1. tetragonal Cu2ZnSnS4 (space group I-4): DFT-PBE cell volume per atom 20.5 Å3/atom; vs measured: volume = 20.02 Å³/atom (293 K, diffraction)
2. PbSi3C4 (space group Cm): PET-MAD-S 1.6 (machine-learned potential) cell volume per atom 12.2 Å3/atom